Ag2PtO2 in Immm
functional: HSE06+D3
calculated smallest valence-to-conduction band separation at the same k-point: 2.17 eV
ρ_calc: 10.91 g/cc
ΔE vs. competing phases: 134 meV/atom

Sc2Ti3O9 in Cmcm
functional: hybrid DFT (HSE06)
calculated smallest valence-to-conduction band separation at the same k-point: 4.57 eV

Cs2HgSnTe4 in C2/c, #15
functional: r2SCAN+rVV10
calculated smallest valence-to-conduction band separation at the same k-point: 0.86 eV

Be4Si3S10 in C222, #21
functional: hybrid DFT (HSE06)
calculated smallest valence-to-conduction band separation at the same k-point: 3.82 eV

OsB4 in I4_1/acd, #142
functional: hybrid DFT (HSE06)
calculated smallest valence-to-conduction band separation at the same k-point: 2.89 eV
ρ_calc: 9.89 g/cc

Cs4SnO4 in P2_1/c, #14
functional: hybrid DFT (HSE06)
calculated smallest valence-to-conduction band separation at the same k-point: 3.95 eV
calculated band gap including spin-orbit coupling: 3.94 eV

ScIn3Ti2Se10 in C2/m, #12
functional: hybrid DFT (HSE06)
calculated smallest valence-to-conduction band separation at the same k-point: 1.30 eV

KTl3Te2SeS in P2_1, #4
functional: optB86b-vdW
calculated smallest valence-to-conduction band separation at the same k-point: 0.68 eV

Ti2PoO6 in P-1, #2
functional: r2SCANh
calculated smallest valence-to-conduction band separation at the same k-point: 3.77 eV
calculated band gap including spin-orbit coupling: 3.16 eV
ρ_calc: 6.00 g/cc
ΔE vs. competing phases: -15 meV/atom

Cs4TlPb2BiO6 in P21
functional: hybrid DFT (HSE06)
calculated smallest valence-to-conduction band separation at the same k-point: 2.15 eV
calculated band gap including spin-orbit coupling: 1.63 eV
ρ_calc: 6.12 g/cc
ΔE vs. competing phases: 9 meV/atom

AlSi2P in R3m, #160
functional: hybrid DFT (HSE06)
calculated smallest valence-to-conduction band separation at the same k-point: 2.18 eV
ρ_calc: 2.32 g/cc

CaCuO2 in P4/mmm
functional: r2SCAN+U
calculated smallest valence-to-conduction band separation at the same k-point: 1.50 eV

Ge4SiO4TeSe5 in C2221
functional: hybrid DFT (HSE06)
calculated smallest valence-to-conduction band separation at the same k-point: 2.81 eV

Cs6GaSb3 in P6_3/mmc, #194
functional: HSE06+D3
calculated smallest valence-to-conduction band separation at the same k-point: 0.29 eV
ρ_calc: 4.93 g/cc
ΔE vs. competing phases: 32 meV/atom

WS2 in P-62c, #190
functional: HSE06+D3
calculated smallest valence-to-conduction band separation at the same k-point: 1.77 eV
calculated band gap including spin-orbit coupling: 1.52 eV
ρ_calc: 7.85 g/cc
ΔE vs. competing phases: 24 meV/atom
experiment: WS2 (2H, P63/mmc): band gap 1.35 eV; WS2 (phase not stated): smallest direct gap 1.93 eV (single crystal, 5 K, exciton transition at K point, optical absorption); WS2 (tungstenite, hexagonal, P63/mmc): density 7.5 g/cm³ (283 K)

Ca2Al2O5 in Ima2
functional: hybrid DFT (HSE06)
calculated smallest valence-to-conduction band separation at the same k-point: 5.30 eV